Computed values

Within GGA-PBEsol, Y2AgSn (space group Fm-3m) is found to have a Debye temperature (elastic) of 226.8 K.
cubic MgScZnNi (space group F-43m) was studied in SOGGA, where its volume equals 15.7 Å³ per atom.
tetragonal Sr2AlNbO6 (strontium aluminum niobate) (space group I4/m) (+2.4% [110] uniaxial strain) was studied in r²SCAN (remark: doubtful), where its volume equals 11.9 Å³ per atom.
Within mBEEF, tetragonal Ti4NbCo (space group P4/mmm) (+6.75% shear deformation between [001] and [100]) is found to have a calculated band gap of 0.00 eV.
Within LDA (VWN), tetragonal Mg3Sc2Os (space group P4/mmm) is found to have a density of states within about 0.2 eV of the Fermi energy of 0.430 states/eV per atom.
cubic LiTiPtIn (space group F-43m) was studied in HSE (remark: doubtful: it includes the strain energy of another functional's geometry), where its formation energy per atom equals -0.78 eV/atom.
trigonal YAl2Ge2 (space group P-3m1) was studied in HSE (remark: without LO-TO splitting), where its highest optical phonon frequency at Γ equals 305 cm^-1.
tetragonal ordered BeCdS0.5Te1.5 (space group P-4m2) was studied in SCAN, where its volume equals 25.8 Å³ per atom.
Within r²SCAN, orthorhombic Ag3Sb (space group Pmmn) is found to have a volume of 19.5 Å³ per atom. Experimentally, it has a volume of 19.03 Å³/atom (diffraction).
cubic LaSn2 (space group Fd-3m) (at the lattice parameters of LaIn2) was studied in optB88-vdW, where its density of states within about 0.2 eV of the Fermi energy equals 0.818 states/eV per atom.
zinc-blende ZnS ((110) biaxial strain, ε = +0.8%) was studied in DD-RSH-CAM, where its calculated direct band gap equals 3.938 eV. When ZnS (sphalerite, F-43m) is measured, the band gap is 3.8 eV (p-type).
Within PET-OMAD-S (machine-learned potential), tetragonal Cd3Cu (space group P4/mmm) is found to have a bulk modulus of 74 GPa.
Within HSE, monoclinic CdInGaSe2Te2 (space group C2) (-1.2% [001] uniaxial strain) is found to have a calculated direct band gap of 1.754 eV.
tetragonal Rb4OBr2 (space group I4/mmm) was studied in LDA, where its calculated band gap equals 0.43 eV.
Within HSE, CaMnF6 (space group R-3) (-1.5% uniaxial strain along [0001]) is found to have a calculated band gap of 5.64 eV.
tetragonal Sr2BiH2 (space group I4/mmm) was studied in r²SCAN, where its density equals 5.453 g/cm³, its mean NN distance equals 2.691 Å, its a-axis length equals 4.064 Å, its c lattice constant equals 14.24 Å and its ⟨d⟩ from the H site to its 4 NNs equals 2.464 Å.
Within PET-MAD-S 1.6 (machine-learned potential), B19 TiPd (space group Pmma) is found to have a lowest zone-center optical phonon frequency (negative if imaginary) of 86.47 cm^-1.
Within HSE03, NbAl2 (space group P2/m) is found to have a calculated band gap of 0.00 eV.
monoclinic Cs2AgAuCd2Se4 (space group C2/m) was studied in r²SCAN+D3(BJ)-ATM (remark: doubtful: it includes the strain energy of another functional's geometry), where its formation energy per atom equals -0.85 eV/atom.
monoclinic RbKLiAs (space group P2_1/m) was studied in GGA-PBEsol (remark: doubtful), where its ε_∞ (isotropic average) equals 6.540 and its directionally averaged long-wavelength refractive index equals 2.557.
Within PET-OMAD-S (machine-learned potential), Ga4AlAsBi4 (space group R3m) is found to have a bulk modulus of 43 GPa.
Within MS2, Ba2SrInN (space group P4/mmm) (remark: doubtful: it includes the strain energy of another functional's geometry) is found to have a formation energy per atom of -0.42 eV/atom.
Within HSE, rhombohedral InGa6P5As2 (space group R3m) (remark: doubtful: it includes the strain energy of another functional's geometry) is found to have a formation energy per atom of -0.45 eV/atom.
orthorhombic CaNiO2 (space group Cmcm) was studied in LDA, where its density of states within about 0.2 eV of the Fermi energy equals 0.444 states/eV per atom, its spin polarisation in the vicinity of the Fermi level equals -29.11 % and its highest spin moment of any atom equals 0.328 μB.
Y4Te3Se4 (space group C2/m) was studied in GGA-PBEsol (remark: doubtful), where its hole conductivity effective mass (directional harmonic mean) equals 0.328 m_0.
tetragonal YRu2In2C (space group P4/mmm) was studied in r²SCAN+SOC, where its volume equals 17.6 Å³ per atom.
Within MACE-MPA-0 (machine-learned potential), cubic ScZrZn2 (space group Fm-3m) is found to have a volume of 18.4 Å³ per atom.
Within mBEEF, Rb2NbSeBr3F2 (space group Fmm2) is found to have an electron band mass of 2.28 m_0.
Within SevenNet-0 (machine-learned potential), CuHg2GaSe4 (space group I-4) (+1.5% shear strain between [110] and [001]) is found to have a lowest zone-center optical phonon frequency (negative if imaginary) of 29.24 cm^-1.
Within AM05, Li2SnF6 (space group P-31m) is found to have a calculated band gap of 5.41 eV.
monoclinic ordered RhAsTe0.75S0.25 (space group Cm) (at the lattice parameters of Rh4As4Se3S) was studied in r²SCAN+D3(BJ)-ATM, where its density of states within about 0.4 eV of the Fermi energy equals 0.085 states/eV per atom.
rhombohedral Al2RuGa3 (space group R-3m) was studied in r²SCAN, where its density of states within about 0.2 eV of the Fermi energy equals 0.443 states/eV per atom, its ħω_p (directional average) equals 5.251 eV, its Drude plasma frequency for light polarized in the basal plane equals 5.848 eV, its Drude plasma energy ħω_p along the c axis equals 3.783 eV, its product of resistivity and electron mean free path, averaged over directions equals 11.39 10⁻¹⁶ Ω m² and its ab-plane ρ × λ equals 9.402 10⁻¹⁶ Ω m².